DFT results

## Pb3ZrHf2O9 in P4/mmm
SevenNet-l3i5 (machine-learned potential) results
volume per atom: 14.5 Å^3/atom

## Zn3P2 in Pn-3m
r²SCAN results
volume per atom: 18.0 Å^3/atom
measured: Zn3P2 (P42/nmc): volume = 18.59 Å³/atom (diffraction)

## ZnPbO2 in P4mm
rev-vdW-DF2 results
volume per atom: 17.1 Å^3/atom

## NaSb3O9 in P6/mmm, -2% biaxial strain in the (0001) plane
PET-OMat-S (machine-learned potential) results
volume per atom: 14.3 Å^3/atom

## ordered ZnS0.6Se0.4 in R3m, at 1 GPa
r²SCAN+D3(BJ)-ATM results
volume per atom: 20.3 Å^3/atom

## NbGe in Fm-3m
optB86b-vdW results
volume per atom: 18.2 Å^3/atom

## TiO2 in Pnma, -4.5% biaxial strain in the (001) plane
MACE-MPA-0 (machine-learned potential) results
volume per atom: 16.8 Å^3/atom
measured: unstrained TiO2 (P42/mnm): volume = 10.39 Å³/atom (300 K, diffraction)

## ZnPbTe2 in R-3m
PET-OMat-S (machine-learned potential) results
volume per atom: 29.3 Å^3/atom

## silver subfluoride (Ag2F)
r²SCAN results
volume per atom: 14.8 Å^3/atom
measured: volume = 14.56 Å³/atom (diffraction)

## GeSn2N4 in R3m
SevenNet-0 (machine-learned potential) results
volume per atom: 12.6 Å^3/atom

## In3AlP2As2 in Pmm2
PBE+D3(BJ) results
volume per atom: 25.4 Å^3/atom

## In4P3N in P-43m
GGA-PBE results
volume per atom: 23.5 Å^3/atom

## δ2-MoN
LDA results
volume per atom: 9.7 Å^3/atom
measured: MoN (P63mc): volume = 10.01 Å³/atom (diffraction)

## NaCl-type ZnTe
r²SCAN results
volume per atom: 23.5 Å^3/atom
measured: ZnTe (F-43m): volume = 28.22 Å³/atom (diffraction)

## TaNb2CN2 in I4mm
r²SCAN results
volume per atom: 11.0 Å^3/atom

## MnMgO2 in P3m1
GGA-PBEsol results
remark: not the ground state
volume per atom: 12.6 Å^3/atom

## Bi2SnP2I2 in R3m, at 3 GPa
LDA results
volume per atom: 26.5 Å^3/atom

## Sr2ScTaO6 in Pmm2
GGA-PBEsol results
volume per atom: 13.2 Å^3/atom

## PdNiGe2 in Pmc21
LDA results
volume per atom: 14.1 Å^3/atom

## PtSnSe4 in P2/c, -0.8% uniaxial strain along [010]
rev-vdW-DF2 results
volume per atom: 24.2 Å^3/atom

## WGeSi2O8 in C2/m, +0.5% uniaxial strain along [010]
GGA-PBEsol results
volume per atom: 9.2 Å^3/atom

## wurtzite SiGe in P63mc, -0.8% biaxial strain in the (0001) plane
GFN1-xTB (tight binding) results
volume per atom: 22.9 Å^3/atom

## Hf3ZrN4 in Pm-3m
GGA-PBEsol results
volume per atom: 11.5 Å^3/atom

## Pt2PdNiSi4 in Pm, -1.5% biaxial strain in the (001) plane
GGA-PBEsol results
volume per atom: 13.9 Å^3/atom